Calculated properties

At the PET-OMat-S (machine-learned potential) level, RhIrMn4Si2 [P-4m2, tetragonal] shows a volume of 12.3 Å³ per atom. At the DFT-PBEsol level, Cu3Ti2 [I4/mmm, tetragonal] (+1% biaxial strain in the (001) plane) shows a volume of 13.5 Å³ per atom. Experimentally, unstrained Cu3Ti2 (I4/mmm) has a volume of 13.77 Å³/atom (diffraction). According to HSE12s, VCo3B2 [P6/mmm] (remark: doubtful: it relaxed to a cell whose proportions differ from the given one's by over 8%) has a volume of 9.2 Å³ per atom. At the DFT (r2SCAN) level, Ca3GeSe4 [P4/mmm, tetragonal] shows a volume of 25.4 Å³ per atom.